Simulation summary

NdIrInGa4 (P4/mmm, no. 123) by SevenNet-l3i5 (machine-learned potential) => min. optical phonon freq. at Γ (imag. as negative) 49.85 cm^-1
NaAgBaCrV2O8 (P3m1, no. 156) by rMS-RPBEl => DOS within ~0.4 eV of EF 0.346 states/eV per atom, spin polarization around the Fermi energy 68.36 %, maximum site-projected spin moment 3.094 μB
K3AsP2 (C2/c, no. 15) by PBEsol => CBM effective mass 1.39 m_e
GaSbSe (Cm, no. 8), P = 4 GPa by rev-vdW-DF2 => CBM effective mass 0.48 m_e
CaLaAuGa (F-43m, no. 216) by r²SCAN => DOS within ~0.2 eV of EF 0.590 states/eV per atom, mean Fermi velocity ⟨vF⟩ 5.195 10⁵ m/s
PdGa6 (P4/mmm, no. 123) by LDA => DOS within ~0.2 eV of EF 0.330 states/eV per atom
BeMnS2 (I-42d, no. 122) by LAK => threshold energy for strong absorption (10 per micrometer) 3.483 eV, reflectance at 589 nm 17.09 %, n(589 nm) 2.409, k (589 nm) 0.000, n(193 nm) 2.406, k (193 nm) 1.112
CaPbZn2O2S2 (P3m1, no. 156), lattice parameters set to SrPbZn2O2S2 values by rev-vdW-DF2 => average nearest-neighbor distance ⟨dNN⟩ 2.171 angstrom, average of the 3 shortest interatomic distances from the Ca site 2.317 angstrom
MgZr2Pt9 (P4/mmm), -1% biaxial strain in the (110) plane by HSEsol => computed band-gap energy 0.0 eV
In3Al3P5Sb (P3m1, no. 156) by MACE-MPA-0 (machine-learned potential) => heat of formation -0.3 eV atom⁻¹
β-magnesium molybdate (C2/m, no. 12), [100] axis strained uniaxially by +3% by r²SCAN => volume 13 Å³/atom; vs lab value: unstrained MgMoO4 (C2/m): volume 13.23 Å³/atom (293 K, diffraction)
MgZn2SSe2 (P3m1) by r2SCAN0 => volume 18 Å³/atom
CuZn2P2O8 (P-1, no. 2), -1.2% biaxial strain parallel to (100) by HSE06 => maximum site-projected spin moment 0.757 μB, E_strain 1.885 meV atom⁻¹, average in-plane stress (σxx + σyy)/2 (tensile > 0) -1.897 GPa
Rb4F3Br (Pmmm) by HSE06 => CBM effective mass 0.46 m_e
V10Cr (C2/m) by MACE-MPA-0 (machine-learned potential) => min. optical phonon freq. at Γ (imag. as negative) 160.0 cm^-1
CaMg2Hg3O6 (C2/m, no. 12) by evGW0@PBEsol => computed min. direct gap 3.781 eV
TiFeO3 (R3c) by r²SCAN => crystal density 4.892 g/cm3, average nearest-neighbor distance ⟨dNN⟩ 1.929 angstrom, lattice constant a 5.105 angstrom, c lattice constant 13.69 angstrom, average of the 6 shortest interatomic distances from the Fe site 2.092 angstrom; vs lab value: density 4.9 g/cm³ (wangdaodeite (LiNbO3 type)), a = 5.124, c = 13.747 Å (LiNbO3-type, hexagonal setting, synchrotron powder XRD)
AlB2-type chromium diboride (P6/mmm, no. 191), ε_biax = +3% in the (0001) plane, all other strains zero by LDA => min. optical phonon freq. at Γ (imag. as negative) 387.1 cm^-1
infinite-layer LaNiO2, [001] axis strained uniaxially by +1.6% by PBEsol+SOC => computed band-gap energy 0.0 eV
MnPd6In (P4/mmm, no. 123) by MS-B86bl => heat of formation -0.4 eV atom⁻¹
Ti2Mg3Al3 (Pmmm, no. 47) by r²SCAN => volume 17 Å³/atom
Ba3Tb2O5Cl2 (I4/mmm), +1.2% biaxial strain in the (110) plane by r²SCAN => maximum site-projected spin moment 5.832 μB
ZrTaCrC (P-6m2, no. 187) by PET-OMat-S (machine-learned potential) (remark: without LO-TO splitting) => highest-frequency Γ mode without LO–TO splitting 569 cm^-1
K2HgGeSe4 (I-42m, no. 121) by PBEsol => heat of formation -0.7 eV atom⁻¹